Simulation summary

Mg2Sr2SiGe (P4mm, no. 99), Zn at the Mg position, substituted fraction x = 1/8; r2SCAN; substitution energy: 0.4 eV
InAg5Au6 (Immm, no. 71); PET-MAD-S 1.6 (machine-learned potential) (remark: without LO-TO splitting); top optical phonon: 142 cm⁻¹
Bi2Ca2O7 (Imma, no. 74), As at the Bi position (site 1 of 2), substituted fraction x = 1/8; HSE06; calculated widest gap near the Fermi level: 1.620 eV; calculated gap between filled and empty levels: 1.620 eV
AlCu2Ni3 (P-3, no. 147); r2SCAN+rVV10; density of states within about 0.4 eV of the Fermi level: 0.802 states/eV per atom
AlCa3Na3P4 (P63mc, no. 186); r2SCAN; lattice constant a: 9.158 Å; lattice constant c: 7.023 Å [observed: a = 9.165, c = 7.027 Å (200 K, diffraction)]
Bi2RuNaO6 (P21/c, no. 14), (001) slab, 8.0 Å thick film; HSE06 (remark: not the ground state); net moment: 0.3 μB per atom
ScSbO4 (P21/c, no. 14); PBEsol; bulk modulus: 184 GPa
Cu2SiSeTe2 (Cmc21, no. 36); TASK; mean electron mass: 0.51 electron masses
PdHfTe4 (P-3m1, no. 164), Cl at the Te position (next to 3 Pd), substituted fraction x = 1/16; rVV10; density of states within about 0.4 eV of the Fermi level: 0.445 states/eV per atom
Sn2TaZrS8 (P2/m, no. 10), neutral Sn self-interstitial, supercell of 24 atoms; r2SCAN+D3(BJ); density of states within about 0.4 eV of the Fermi level: 0.261 states/eV per atom
PuGe3 (Pm-3m, no. 221), (111) slab, 7.2 Å thick film; PBEsol+D3(BJ) (remark: not the ground state); work function: 4.0 eV
InAuZr (P-62m, no. 189), (10-10) slab, 18.7 Å thick film; HISS (remark: doubtful: it includes the strain energy of another functional's geometry); surface energy: 1.8 J/m²
Pb5Se4Te (I4/mmm, no. 139), (001) slab, 15.4 Å thick film; LDA; electron affinity: 4.4 eV
CrV2B6 (P6/mmm, no. 191), (10-10) slab, 13.3 Å thick film; PBEsol; net moment: 0.0 μB per atom
LaFe3B4O12 (R32), neutral Fe vacancy, 40-atom cell; LDA (remark: not the ground state); net spin moment of the cell: 22 μB; largest spin moment on one atom: 4.076 μB
Al2IrCr (Fm-3m, no. 225), (110) slab, 8.5 Å thick film; LDA; work function: 4.9 eV